OsC6N4H8Cl4 (P-1): theory against experiment

Volume. Calculations give 12.06 Å³/atom with r²SCAN+rVV10. Measurements give 12.45 Å³/atom (100 K, diffraction).